In the lab, GaSb (P63mc) shows a band gap of 0.84 eV (nanostructure, monochromated valence EELS onset). wurtzite gallium(III) antimonide (P6$_{3}$mc) was studied in HSE06 with spin-orbit coupling, where its computed band gap E$_{g}$ equals 0.48 eV.
KNaCaSiS$_{4}$ (P2) was studied in HSE06 hybrid DFT, where its computed band gap E$_{g}$ equals 4.04 eV.
Within Meep, on r²SCAN with the gap of HSE06, Sr$_{2}$Pr$_{3}$Nb$_{3}$O$_{14}$ (C2) is found to have a wire-grid polarizer extinction ratio at 193 nm of 46.3 dB and a wire-grid polarizer transmittance at 193 nm of 28 %.
Within HSE06+D3, TlNi$_{3}$ScHf$_{3}$Te$_{8}$ (P3m1) is found to have a fractional four-phonon scattering rate Γ$_{4}$/Γ$_{tot}$ of heat-carrying phonons at 300 K from the HSE06 Boltzmann transport equation (BTE) of 4.2 % and a phonon MFP at 50% of cumulative κ$_{L}$ at 300 K from the HSE06 Boltzmann transport equation of 25.2 nm.
Within phonons alone in r²SCAN, at 300 K, Ti3Mo4C7 (P3m1) (spin-orbit: if heavy) is found to have an intrinsic (phonon-limited) resistivity ρ at 300 K of 27.84 μΩ-cm and an electron mean free path λ at 300 K (r2SCAN, with any SOC correction) of 13.3 nm.
Within DD-RSH-CAM with spin-orbit coupling, AlNbO4 (I41md) is found to have an offset of the lowest direct gap above the band gap calculated with DD-RSH-CAM of 0.00 eV.
SbBO$_{4}$ (I4$_{1}$/amd) (temperature: 300) was studied in HSE06 hybrid DFT, where its lattice part of the thermal conductivity parallel to c at 300 K (Boltzmann transport theory, HSE06 hybrid DFT) equals 28.58 W/(m·K).
Within r²SCAN with independent particles and HSE06's gap, where absorption reaches 1 per μm, Y$_{4}$Si$_{3}$H$_{4}$Br$_{4}$F$_{10}$ (P$\bar{1}$) (remark: by direct transitions alone, 0.13 eV above the indirect gap) is found to have an absorption onset (α = 1 μm⁻¹) of 3.24 eV.
Within GGA-PBEsol, CaSn$_{4}$Te$_{5}$ (I4/m) (temperature: 300) is found to have a phonon thermal conductivity κ$_{ph}$ in the best heat-conducting direction at 300 K (Boltzmann transport, PBEsol functional) of 2.88 W/(m·K), a directionally averaged isotopically pure lattice thermal conductivity κ$_{lat}$ at 300 K from the Boltzmann transport equation with the PBEsol functional of 2.31 W/(m·K), a relative contribution of four-phonon processes to the scattering of heat-carrying modes at 300 K, from the Boltzmann transport equation with the PBEsol functional of 20.6 %, a PBEsol BTE phonon MFP at 50% thermal conductivity accumulation at 300 K of 9.4 nm, an a-axis lattice thermal conductivity at 300 K (BTE, PBEsol) of 2.00 W/(m·K) and a κ$_{ph}$,b (300 K, PBEsol BTE) of 2.00 W/(m·K).
Within r2SCAN meta-GGA, Pb2Hf7O16 (R-3) (remark: without LO-TO splitting) is found to have an ω$_{max}$(Γ) of 778 cm-1.
When MgHg (Pm-3m) is measured, the formation enthalpy is -56.3 kJ/mol for MgHg, or -0.292 eV/atom (298 K, Knudsen effusion mass spectrometry). Within r2SCAN meta-GGA, MgHg (Pm-3m) is found to have a heat of formation of -0.23 eV per atom.
Within r2SCAN meta-GGA, Hf$_{3}$Se$_{4}$ (P6$_{3}$/m) is found to have a shear elastic modulus of 39 GPa and a Young's modulus E of 99 GPa.